Formula & Space group & Case & measured & Theory & Remark & Result \\
\hline
antiferrodistortive strontium titanium trioxide & - & -1% biaxial strain in the (001) plane & unstrained SrTiO3 (cubic perovskite, Pm-3m): highest zone-centre phonon 546.1 cm⁻¹ (single crystal, 300 K, FTIR reflectivity) & rigid-ion Morse (force field) & doubtful; without LO-TO splitting & top optical phonon 708 cm-1 \\
CsRbCl2 & P-3m1 & +1% biaxial strain in the (0001) plane & - & MACE-MPA-0 (machine-learned potential) & - & energy relative to the unstrained cell 0.481 meV/atom; mean in-plane stress, positive in tension 0.181 GPa \\
ordered RuGe0.5Si0.5 & P21, #4 & - & - & PBE & - & volume 14 Å³/atom \\
InAlPAs & P3m1, #156 & - & - & PBEsol & - & energy of formation -0.3 eV/atom \\
Sr2Mn2O5 & Pbam, #55 & no spin & - & r2SCAN & doubtful: it includes the strain energy of another functional's geometry & energy relative to the ferromagnetic start 2345 meV per Mn atom \\
BaSrZr2O6 & Fm-3m, #225 & - & - & PBEsol & - & volume 14 Å³/atom \\
A-gadolinium sesquioxide & - & -2% uniaxial strain along [11-20] & - & PBE & - & net moment 2.8 μB/atom \\
half-Heusler LiAlGe & - & - & volume 17.81 Å³/atom (293 K, diffraction) & MACE-MPA-0 (machine-learned potential) & - & volume 18 Å³/atom \\
W2Mo2Te5SSe2 & Cm & +2.4% biaxial strain in the (100) plane & - & r2SCAN+rVV10 & - & volume 24 Å³/atom \\
PtNiSi & P63/mmc, #194 & - & PtNiSi (P-62m): band gap 0 eV (metallic, no gap) & revPBE & - & calculated band gap 0.0 eV \\
VMoZn6 & P4/mmm, #123 & +1.6% biaxial strain in the (100) plane & - & PBEsol & - & density of states within about 0.2 eV of the Fermi level 0.316 states/eV per atom; energy relative to the unstrained cell 3.757 meV/atom; mean in-plane stress, positive in tension 3.481 GPa \\
ordered Cs0.5Rb0.5Cl4 & Pc, #7 & - & - & PBE & - & calculated band gap 2.5 eV \\